Simulation summary

## UWO6 (P1)
r²SCAN+U results
remark: without LO-TO splitting
highest phonon wavenumber at q = 0 (without LO–TO splitting): 994 cm-1

## CaNb2O6 (Pbcn)
DFT-r2SCAN results
remark: without LO-TO splitting
highest phonon wavenumber at q = 0 (without LO–TO splitting): 906 cm-1
experimental value: highest zone-centre phonon 904 cm⁻¹ (powder, FT-Raman at room temperature)

## Ca6GeO8 (Fm-3m)
r²SCANh results
remark: without LO-TO splitting
highest phonon wavenumber at q = 0 (without LO–TO splitting): 551 cm-1

## Ti2BaO5 (Cmcm)
DFT-r2SCAN results
remark: without LO-TO splitting
highest phonon wavenumber at q = 0 (without LO–TO splitting): 728 cm-1
experimental value: Ti2BaO5 (C2): highest zone-centre phonon 881.5 cm⁻¹ (confocal Raman)

## HP-Bi2O3
r²SCANh results
remark: without LO-TO splitting
highest phonon wavenumber at q = 0 (without LO–TO splitting): 581 cm-1

## HfTa2O7 (Pnna)
DFT-r2SCAN results
remark: without LO-TO splitting
highest phonon wavenumber at q = 0 (without LO–TO splitting): 953 cm-1

## SnTi3O8 (Pm)
B3LYP results
remark: without LO-TO splitting
highest phonon wavenumber at q = 0 (without LO–TO splitting): 829 cm-1

## BiTaOF6 (Aem2)
r²SCANh results
remark: without LO-TO splitting
highest phonon wavenumber at q = 0 (without LO–TO splitting): 986 cm-1

## α-GeTe (R3m)
r²SCAN+rVV10 results
remark: without LO-TO splitting
highest phonon wavenumber at q = 0 (without LO–TO splitting): 150 cm-1
experimental value: highest zone-centre phonon 127 cm⁻¹ (rhombohedral ferroelectric, Raman scattering)

## HfZnN2 (Pna21)
DFT-r2SCAN results
remark: without LO-TO splitting
highest phonon wavenumber at q = 0 (without LO–TO splitting): 744 cm-1

## Ge2Po3O10 (P-1)
DFT-HSE06 results
remark: without LO-TO splitting
highest phonon wavenumber at q = 0 (without LO–TO splitting): 812 cm-1

## WSi2O6 (C2/c)
r²SCAN+U results
remark: without LO-TO splitting
highest phonon wavenumber at q = 0 (without LO–TO splitting): 1126 cm-1